Simulation summary

When Ge2SiN4 (Imma, #74) (initial space group Imma (variant 1)) is calculated with HSE06@PBE, the calculated smallest direct gap is 3.595 eV.
We ran HSE06@PBE on Cs2LiInCl6 (R-3m, #166) (biaxially strained by +1.6% in the (0001) plane, cell otherwise fixed) and found that its calculated smallest direct gap is 4.699 eV.
When Y3InN4 (R-3m, #166) (uniaxial strain ε = -0.8% along [0001]) is calculated with LAK, the calculated smallest direct gap is 2.062 eV.
We ran GGA-PBE on KLiTa2O6 (R32, #155) (pressure: 4.5 GPa) and found that its calculated smallest direct gap is 2.645 eV.
We ran GW (G0W0@PBEsol) on w-BN (P63mc) and found that its calculated smallest direct gap is 10.18 eV. As measured, BN (hexagonal (layered), P63/mmc) has a smallest direct gap of 6.42 eV (film, 300 K, photocurrent excitation spectroscopy).
We ran HSEsol on In2Ga2SSe3 (P3m1) and found that its calculated smallest direct gap is 1.144 eV.
We ran GGA-PBEsol on Ba2TiSnO6 (Amm2, #38) and found that its calculated smallest direct gap is 2.644 eV.
When PbCdSeTe (R3m, #160) ([0001] axis strained by +1.6%, remaining dimensions unchanged) is calculated with PBEsol0, the calculated smallest direct gap is 1.772 eV.
We ran GGA-PBE on HfO2 (P4_2/nmc, #137) and found that its calculated smallest direct gap is 4.821 eV. In experiments on HfO2 (phase not stated), the smallest direct gap is 5.9 eV.
When CsKCl2 (R-3m) is calculated with LDA, the calculated smallest direct gap is 4.868 eV.
When Pb3ZrTi2O9 (Pmm2, #25) is calculated with HSE, the calculated smallest direct gap is 3.614 eV.
We ran HSE06@PBE on orthorhombic PbHfO3 (Pbam, #55) ([010] axis strained by +1%, remaining dimensions unchanged) and found that its calculated smallest direct gap is 3.752 eV. When unstrained PbHfO3 (perovskite, Pbam) is measured, the band gap is 3.4 eV (optical measurement).
We ran HSE06@PBE on SiO2 (I4/mmm, #139) and found that its calculated smallest direct gap is 7.172 eV. Experiment gives SiO2 (P42/mnm) an optical gap of 8.75 eV (single crystal, 290 K, optical absorption threshold).
We ran HSE06@PBE on Cs2TlBiBr6 (Fm-3m) (-1.6% biaxial strain in the (001) plane) and found that its calculated smallest direct gap is 2.021 eV.
We ran PBE0@PBE on GeSi5N8 (Pm, #6) (+3.38% shear deformation between [001] and [010]) and found that its calculated smallest direct gap is 6.367 eV.
We ran HSE06@PBE on wurtzite AlAs and found that its calculated smallest direct gap is 2.378 eV. When AlAs (F-43m) is measured, the smallest direct gap is 3.13 eV (Gamma-Gamma).
We ran GW (G0W0@PBE) on Si3Ge5 (P-43m) (+1% biaxial strain in the (001) plane) and found that its calculated smallest direct gap is 0.884 eV.
When HfZr3O8 (P-42m) is calculated with GW (G0W0@PBE), the calculated smallest direct gap is 5.820 eV.
When Ca3AsSb (Pmm2, #25) (biaxially strained by +1% in the (001) plane) is calculated with GW (G0W0@PBE), the calculated smallest direct gap is 1.617 eV.
We ran optB86b-vdW on SnS2O6 (Pa-3, #205) and found that its calculated smallest direct gap is 2.068 eV.
When Cd3ZnS4 (P-43m, #215) (cell parameters taken from Cd3ZnSe4) is calculated with HSE06@PBE, the calculated smallest direct gap is 1.857 eV.
We ran GGA-PBE on RbInZr2O6 (I-42m) (at 6 GPa) and found that its calculated smallest direct gap is 1.839 eV.
When Hf2ZrGe3N8 (P1, #1) is calculated with r²SCAN+D3(BJ)-ATM, the calculated smallest direct gap is 2.740 eV.
When CaMgSi (Pnma, #62) (biaxially strained by -2.25% in the (001) plane) is calculated with HSE (remark: doubtful: the step to a band edge, which was taken from another method's bands, may not hold here), the calculated smallest direct gap is 0.400 eV. Measurements on unstrained CaMgSi (Pnma) find a band gap of 0.26 eV (photoemission).